First-principles data

With r2SCAN meta-GGA, we obtain for the neodymium telluride Nd3Te4 (I4/mmm) a fraction of the positive contribution to thermal expansion canceled by modes with negative Grüneisen parameters at room temperature (r2SCAN) of 5 % and a mean linear thermal expansion coefficient at room temperature within the full quasi-harmonic approximation (r2SCAN) of 11.1 ppm/K.

Calculations on Mg6SiO8 (Fm-3m) with DFT (PBEsol) yield a volume of 9.6 Å^3/atom.

With r2SCAN+rVV10, we obtain for the (100) surface of ZnInGaTe4 (I-4) a surface energy γ of 0.51 J/m^2.

Calculations on dysprosium indate (Pnma) with r2SCAN+rVV10 yield a minimum optical vibrational frequency of 21 cm⁻¹, a highest Γ-point phonon frequency including LO–TO splitting of 663 cm⁻¹, a summed width of the hyperbolic frequency windows of 484 cm⁻¹ and a frequency of the softest polar mode of 58 cm⁻¹.

Calculations on MgCu2Ga3 (Immm) with r2SCAN meta-GGA yield an electrical resistivity due to phonon scattering at room temperature in the direction of highest conductivity, calculated with r²SCAN of 11.31 μΩ-cm.

Calculations on YbF2 (P42/mnm) with Boltzmann equation in r2SCAN yield a mean fractional phonon linewidth at room temperature from r²SCAN Boltzmann transport calculations of 17.09 %.

Calculations on Li6MgSn2 intermetallic (Pnnm) with r2SCAN meta-GGA yield a rigidity modulus of 24 GPa and an elastic modulus of 58 GPa.

Calculations on the barium rhodium oxide Ba4RhO6 (I4/mmm) with r2SCAN meta-GGA yield a calculated energy band gap of 0.00 eV.

With r2SCAN meta-GGA, we obtain for the (221) surface of Fe3Ge (Pm-3m) a WF of 4.30 eV.

With r2SCAN meta-GGA, we obtain for La2NI (P63/mmc) a formation energy per atom of -1.48 eV atom⁻¹.

With r2SCAN meta-GGA, we obtain for LiCuIn2Te4 (I-4) a max. principal κ_L (300 K, BTE, r2SCAN) of 6.04 W m-1 K-1.

With DD-r2SCANH, we obtain for Ca3BN3 (P4/mmm) a calculated energy band gap of 1.93 eV.

With HSE06 hybrid DFT, we obtain for chalcopyrite zinc silicon diarsenide a calculated energy band gap of 1.77 eV. In the lab, ZnSiAs2 (I-42d) shows a band gap of 1.74 eV (chalcopyrite, 298 K, pseudodirect).

Calculations on Al2Te4O11 (P21/c) with DD-RSH-CAM with spin-orbit coupling yield a calculated energy band gap of 5.13 eV.

Calculations on IrSbSe4 (P-1) with HSE06 hybrid DFT yield a calculated minimum vertical gap between the valence and conduction bands of 1.26 eV.

With r2SCAN+rVV10, we obtain for HgCdAsBr (Pmma) a formation energy per atom of -0.42 eV atom⁻¹.

Calculations on the barium zinc oxide BaZn2O3 (Immm) with HSEsol yield a calculated energy band gap of 3.19 eV.

Calculations on PbSn4Te5 (I4/mmm) with r2SCAN+rVV10 yield a magnetic moment of 0.00 μB/atom.

With r2SCAN meta-GGA, we obtain for zinc monoselenide (P63mc) a volume of 22.7 Å^3/atom. In experiments on ZnSe (F-43m), the volume is 22.76 Å³/atom (diffraction).

Calculations on CuAlTeSe (Cc) with r2SCAN+rVV10, Reuss's bound at 300 K yield a Reuss-averaged bulk modulus B_R at room temperature (r2SCAN+vdW) of 63.5 GPa.

With r2SCAN meta-GGA, we obtain for the (100) surface plane of holmium bismuth sulfide HoBiS3 (Pnma) (remark: 4f levels left out) a VBM depth below vacuum of 5.59 eV.

With DFT (PBEsol), we obtain for Th2Al2C3 (Pnnm) a bulk elastic modulus of 152 GPa.

With r2SCAN meta-GGA, we obtain for Ca4PBr5 (C2/m) a rigidity modulus of 15 GPa and an elastic modulus of 36 GPa.

With r2SCAN+rVV10, we obtain for Cd3ZnTe4 (I-42m) a formation energy per atom of -0.52 eV atom⁻¹.

Calculations on UGa2 intermetallic (P6/mmm) with r2SCAN meta-GGA yield a formation energy per atom of -0.39 eV atom⁻¹. When it is measured, the formation enthalpy is -121 kJ/mol (give or take 0.062, at 298 K, by liquid gallium solution calorimetry).

With an optimally tuned hybrid (PBE-based, with a spin-orbit correction), we obtain for bismuthyl iodate (Pca21) a calculated E_g^dir − E_g (optimally tuned hybrid) of 0.24 eV.

With r2SCAN meta-GGA, we obtain for Mg3MnNi2 intermetallic (Fd-3m) a volume of 15.7 Å^3/atom.

Calculations on Sc3ReO (Cmcm) with r2SCAN meta-GGA yield a volume of 16.2 Å^3/atom.

Calculations on Ag2HgGeTe2Se2 (C2) with r2SCAN+rVV10 yield a volume of 28.3 Å^3/atom.

Calculations on the copper magnesium oxide CuMg3O4 (Pm-3m) with HSE06 hybrid DFT yield a volume of 9.3 Å^3/atom.

Calculations on Zr8O3N4 (R-3m) with r2SCAN meta-GGA yield a resistivity ρ at 300 K of 67.2 μΩ-cm.

With r2SCAN meta-GGA, we obtain for ThCo2Ni3 intermetallic (Cmmm) a magnetic moment of 0.57 μB/atom.